DFT results

Q: What does PBEsol give for Y2Sc2InN5 (#160)?
A: The electron effective mass is 0.34 m₀.

Q: What does r²SCAN give for NbMoGe2Si2 (#22) (-1.5% [100] uniaxial strain)?
A: The mean density of states in a window of roughly ±0.2 eV centred on E_F is 0.411 states/eV per atom, the E_strain is 3.523 meV atom⁻¹ and the axial stress under uniaxial loading (tensile positive) is -5.051 GPa.

Task: estimate the r²SCAN result for Cd2HgZn3S6 (#156).
Answer: ρ 5.006 g/cm³, average nearest-neighbor distance 2.399 angstrom, cell length a 3.970 angstrom, c lattice constant 19.78 angstrom and mean bond length between the Cd site and its 4 nearest neighbours 2.512 angstrom

Task: estimate the optB88-vdW result for KLi4NbO5 (#2) ((001)-plane biaxial strain: -1.5%).
Answer: theoretical VBM–CBM gap 4.09 eV

Q: What does HSE06@PBE give for Hf3Si3N8 (#5)?
A: The theoretical VBM–CBM gap is 3.06 eV.

Q: What does PBEsol give for L10 NiCu (P4/mmm)?
A: The volume per atom is 10.8 Å³ per atom.

In the lab, HfS2 (P-3m1) shows a band gap of 1.96 eV.
Task: estimate the GLLB-SC result for HfS2 (hafnium disulphide) (#227).
Answer: theoretical VBM–CBM gap 1.67 eV

Task: estimate the HSE06@PBE result for Ga2AlBN4 (Cm).
Answer: theoretical VBM–CBM gap 3.94 eV

Experiment gives SrTiO3 (I4/mcm) a = 5.507, c = 7.796 Å (50 K). Experiment gives SrTiO3 (Pm-3m) a density of 5.13 g/cm³ (specific gravity).
Q: What does PBE give for tetragonal STO (#140)?
A: The cell length a is 5.555 angstrom, the c lattice constant is 7.893 angstrom, the ρ is 5.003 g/cm³ and the average nearest-neighbor distance is 2.111 angstrom.

In the lab, Na2PdC2 (P-3m1) shows a = 4.464 Å (powder diffraction).
Q: What does PBEsol give for Na2PdC2 (P-3m1)?
A: The cell length a is 4.459 angstrom, the c lattice constant is 5.211 angstrom, the ρ is 3.265 g/cm³ and the average nearest-neighbor distance is 1.952 angstrom.

Q: What does PBE give for CoNiSi2 (#123)?
A: The volume per atom is 11.0 Å³ per atom.

In experiments on WS2 (R3m), a = 3.162, c = 18.5 Å (rhombohedral) and the density is 7.73 g/cm³ (3R).
Task: estimate the PBE+D3(BJ) result for rhombohedral tungsten disulphide.
Answer: cell length a 3.157 angstrom, c lattice constant 18.12 angstrom, ρ 7.894 g/cm³, average nearest-neighbor distance 2.407 angstrom, shortest W–neighbor distance in the first coordination shell 2.407 angstrom and d_max from W to its first coordination shell 2.408 angstrom

Q: What does PBE give for KSnS2 (#166) (+1% [0001] uniaxial strain)?
A: The mean density of states in a window of roughly ±0.2 eV centred on E_F is 0.751 states/eV per atom, the mean Fermi speed is 2.466 10⁵ m/s, the E_strain is 0.392 meV atom⁻¹ and the axial stress under uniaxial loading (tensile positive) is 0.499 GPa.

As measured, SrZrO3 (orthorhombic perovskite, Pnma) has a formation enthalpy of -1768 kJ/mol (powder, 298.15 K, emf third-law analysis combined with binary oxide data).
Task: estimate the r2SCAN+rVV10 result for cubic SrZrO3 (Pm-3m) (remark: doubtful: it includes the strain energy of another functional's geometry).
Answer: heat of formation -3.65 eV/atom

Q: What does PBE+D3(BJ) give for an ultrathin sheet of Sb4Se3Te3?
A: The theoretical min. direct gap is 0.941 eV.

Q: What does r²SCAN give for WMoAl10 (#149)?
A: The mean density of states in a window of roughly ±0.4 eV centred on E_F is 0.175 states/eV per atom.